First-principles data

Task: estimate the r²SCAN+rVV10 result for HfTa4WGa4 intermetallic (P4/m, No. 83).
Answer: average volume per atom 16 Å^3/atom

Q: What does DFT-r2SCAN give for Zn2AlO2N (Cmc2_1, No. 36)?
A: The average volume per atom is 11 Å^3/atom.

Task: estimate the DFT-r2SCAN result for Ag (silver) (Cmcm, No. 63).
Answer: average volume per atom 17 Å^3/atom
Measurements on Ag (Fm-3m) find a volume of 16.87 Å³/atom (diffraction).

Task: estimate the DFT-r2SCAN result for hafnium zirconium oxide (Hf2ZrO3) (P-62m, No. 189).
Answer: average volume per atom 13 Å^3/atom

Q: What does DFT-HSE06 give for OsB4 (osmium tetraboride) (P4_2/nmc, No. 137)?
A: The average volume per atom is 8 Å^3/atom.

Task: estimate the DFT-r2SCAN result for titanium ruthenium oxide (TiRu2O6) (P2_1/c, No. 14).
Answer: average volume per atom 11 Å^3/atom

Q: What does DFT-r2SCAN give for lead tantalum oxide (Pb3Ta4O13) (R3m, No. 160)?
A: The average volume per atom is 15 Å^3/atom.

Task: estimate the DFT-r2SCAN result for zirconium tungsten nitride (Zr3WN6) (Cmc2_1, No. 36).
Answer: average volume per atom 12 Å^3/atom

Q: What does HSEsol give for WO3 (Pcc2)?
A: The average volume per atom is 15 Å^3/atom.
As measured, WO3 (P21/c) has a volume of 13.24 Å³/atom (diffraction).

Q: What does DFT-PBEsol give for bismuth indium sulfide (BiInS2) (P6_3/mcm, No. 193)?
A: The average volume per atom is 26 Å^3/atom.

Q: What does r²SCAN+rVV10 give for Se2S (C2, No. 5)?
A: The average volume per atom is 26 Å^3/atom.

Q: What does r²SCAN+rVV10 give for Cd2Sn5O9Te2 (P1, No. 1)?
A: The average volume per atom is 18 Å^3/atom.

Q: What does r²SCAN+rVV10 give for lead bismuth selenide (Pb12Bi2Se15) (I4/m, No. 87)?
A: The average volume per atom is 29 Å^3/atom.

Q: What does DFT-r2SCAN give for MgGeAs2 (I-42d)?
A: The average volume per atom is 25 Å^3/atom.

Task: estimate the DFT-HSE06 result for Al2Si2O7 (C2/c).
Answer: average volume per atom 11 Å^3/atom

Q: What does r²SCAN+rVV10 give for mercury zinc chloride (Hg2ZnCl4) (Pnma, No. 62)?
A: The average volume per atom is 28 Å^3/atom.